Computed values

As measured, Si0.5Ge0.5 (diamond-type random alloy, Fd-3m) has a highest zone-centre phonon of 490 cm⁻¹ (film, 300 K, Raman scattering). At the MACE-MPA-0 (machine-learned potential) level, SiGe (Pmma) (+1.8% shear strain between [010] and [100]) (remark: without LO-TO splitting) shows an ω_max(Γ) of 413 cm⁻¹.

At the DFT (PBEsol) level, Mo2N4NbZr (P2/m) (ε_biax = -0.75% in the (001) plane) shows a calculated energy band gap of 0.00 eV.

At the DFT (PBE) level, Cd2O7P2 (C2/m) shows an average P-site bond length (4 nearest neighbors) of 1.555 Å.

At the PET-OMat-S (machine-learned potential) level, AgAuLa2Sb4 (P-4m2) shows a wavenumber of the lowest-lying optical phonon at the Brillouin zone centre (negative if imaginary) of 41.20 cm⁻¹.